Computed values

Task: estimate the DFT-r2SCAN result for the SrRh2Ga2(100) surface [I4/mmm, no. 139] (slab thickness = 6.5 Å).
Answer: calculated VBM–CBM gap 0.00 eV

Task: estimate the DFT-HSE06 result for the L12 VRh3(311) surface (slab thickness = 4.5 Å).
Answer: calculated VBM–CBM gap 0.00 eV

Task: estimate the DFT-HSE06 result for Ba2Pt2In [C2/c, no. 15].
Answer: calculated VBM–CBM gap 0.00 eV

Task: estimate the DFT-HSE06 result for RbSrSb [P4/nmm, no. 129].
Answer: calculated VBM–CBM gap 1.76 eV

Task: estimate the HSE12s result for Ca2Ir2InSn3 [Cm, no. 8].
Answer: calculated VBM–CBM gap 0.00 eV

Task: estimate the DFT-PBEsol result for a (001) film of Ti2MoGe2Si4 (about 13 Å thick (on the ordered crystal's own axes), with Ni for the outermost Si).
Answer: calculated VBM–CBM gap 0.00 eV

Task: estimate the HSEsol result for a (101) film of V8Pt (about 11 Å thick ({310} on the underlying cubic axes), with Ta for the outermost V).
Answer: calculated VBM–CBM gap 0.00 eV

Task: estimate the DFT-HSE06 result for a thin (110)-oriented layer of Hf3RuZn2 (about 9 Å thick, with cobalt in place of the outermost ruthenium).
Answer: calculated VBM–CBM gap 0.00 eV

Q: What does HISS give for the ScInZnSe3(110) surface [Cmcm, no. 63] (slab thickness = 11.2 Å)?
A: The calculated VBM–CBM gap is 2.62 eV.

Q: What does DFT-HSE06 give for ordered Mg0.5Zn0.5Se0.5Te0.5 [R3m, no. 160]?
A: The calculated VBM–CBM gap is 2.46 eV.

Task: estimate the r2SCAN+D4 result for the Ag3Cu2Al3(11-20) surface [P3m1, no. 156] (slab thickness = 7.1 Å).
Answer: calculated VBM–CBM gap 0.00 eV

Task: estimate the DFT (LDA) result for a thin (001)-oriented layer of SrNi4P2 (~9 Å thick, indexed on the ordered crystal's axes, outermost Sr replaced by Ba).
Answer: calculated VBM–CBM gap 0.00 eV

Experiment gives bulk Ru (hexagonal, P63/mmc) a band gap of 0 eV (a metal, no gap).
Q: What does DFT-r2SCAN give for the Ru(10-11) surface (slab thickness = 6.1 Å)?
A: The calculated VBM–CBM gap is 0.00 eV.

Q: What does WC give for a thin (10-11)-oriented layer of Al (about 11 Å thick, with copper in place of the outermost aluminum)?
A: The calculated VBM–CBM gap is 0.00 eV.

Q: What does DFT-HSE06 give for the Ga4SiO8(110) surface [C2/m, no. 12] (slab thickness = 8.5 Å)?
A: The calculated VBM–CBM gap is 3.93 eV.

Task: estimate the HISS result for K2PdS2 [Pbam, no. 55].
Answer: calculated VBM–CBM gap 2.78 eV

Task: estimate the DFT-r2SCAN result for Sc6Ru5Sn [Immm, no. 71].
Answer: calculated VBM–CBM gap 0.00 eV

Task: estimate the DFT-HSE06 result for Pd3CuIn2 [P4/mmm].
Answer: calculated VBM–CBM gap 0.00 eV

Task: estimate the DFT-HSE06 result for RbLiSnCl6 [P312, no. 149].
Answer: calculated VBM–CBM gap 4.47 eV

In experiments on SrZn2Ge2 (I4/mmm), the band gap is 0 eV (metallic, no gap).
Q: What does DFT-r2SCAN give for SrZn2Ge2 [P4/nmm, no. 129]?
A: The calculated VBM–CBM gap is 0.00 eV.

Q: What does HSE12s give for the CoCuSn2(11-20) surface [P-6m2, no. 187] (slab thickness = 10.0 Å)?
A: The calculated VBM–CBM gap is 0.00 eV.

Q: What does DFT-HSE06 give for La2PtN2 [I4/mmm, no. 139]?
A: The calculated VBM–CBM gap is 0.18 eV.

Q: What does optB86b-vdW give for the (101) surface of BaPt4Al4 [I4/m] (8.2 Å film)?
A: The calculated VBM–CBM gap is 0.00 eV.

Q: What does r2SCAN+SOC give for PbSn4S5 [I4, no. 79] (remark: doubtful: the cells may differ in a second way, such as a distortion that only some of them made, so their differences needn't come from the stated change)?
A: The calculated VBM–CBM gap is 0.21 eV.